Computed values

r2SCAN+rVV10 with independent particles and HSE06's gap run on LiSiBO4 [I-4], gap: HSE06, wavelength: 589, thickness: 500 finished: polarization anisotropy of the absorption onset = 0.16 eV, α at λ = 589 nm = 0.00 per μm, theoretical maximum solar cell efficiency for a film 500 nm thick = 0.0 %, independent-particle electronic dielectric constant = 2.54, Abbe number = 97.4
HSEsol run on monoclinic MoLu2O6 [C2/c, No. 15] finished: calculated min. direct gap = 3.34 eV, calculated band gap with SOC = 3.32 eV, crystal density = 8.40 g/cm³, signed distance to the hull of all other phases (positive above) = -25 meV/atom
r2SCAN+rVV10 run on Ti2SnO6 [P42/mnm] finished: mean atomic volume = 10.9 Å³/atom
r2SCAN's bands with HSE06's correction to the gap (with spin-orbit coupling) run on Ba2Sc2O5 [Pbam], temperature: 300, carriers: electrons, doping: 19 finished: calculated band gap with SOC = 4.17 eV
HSE06, on the structure from r2SCAN run on monoclinic CdAg2SiS4 [Pc, No. 7] finished: ε∞ (HSE06) = 5.36
G0W0 with spin-orbit coupling run on cubic Ga5In3O12 [Ia-3d, No. 230] finished: calculated electronic band gap = 3.83 eV
r2SCAN run on tetragonal Th2N2Te [I4/mmm, No. 139] finished: mean atomic volume = 22.2 Å³/atom [expt.: volume = 21.81 Å³/atom (diffraction)]
phonons alone in PBEsol, at 300 K run on InTi2N MAX phase finished: electron mean free path λ (300 K) = 7.8 nm
r2SCAN+rVV10 run on orthorhombic ZrSb [Cmcm, No. 63], (041)-oriented surface finished: surface energy = 1.35 J/m²
r2SCAN+rVV10 run on orthorhombic SrTlCl3 [Cmcm, No. 63] finished: magnetic moment = 0.00 μB per atom
r2SCAN run on hexagonal Mn3Ti2Ge [P6_3/mmc, No. 194] (remark: the magnetic order is undecided) finished: magnetic moment = 0.18 μB per atom
r2SCAN run on ZnGa2GeN4 [Pmn21] finished: phonon frequency ω of the strongest Raman-active mode with ω > 50 cm⁻¹ = 561 cm-1, differential Raman cross-section per unit volume of the most intense peak above 50 cm⁻¹ = 79.7 10⁻⁹ per cm and steradian, total Raman efficiency S_tot for shifts above 50 cm⁻¹ without LO lines = 268.4 10⁻⁹ per cm and steradian, area fraction of the strongest peak in the Raman spectrum = 30 %, maximum phonon frequency ω_max at the Gamma point (no NAC) = 753 cm-1
HSE06 run on monoclinic Be2Ac2O5 [C2/c, No. 15] finished: magnetic moment = 0.00 μB per atom
r2SCAN+rVV10 run on monoclinic caesium trifluoromethoxide [P2_1/c, No. 14], (011)-oriented surface finished: surface energy = 0.23 J/m²
r2SCAN run on rhombohedral Ta4C2N [R-3m, No. 166], (10-14)-oriented surface finished: work function φ = 3.52 eV
r2SCAN run on trigonal CrScTeO6 [P321, No. 150] (remark: without LO-TO splitting) finished: ω_max(Γ) = 745 cm-1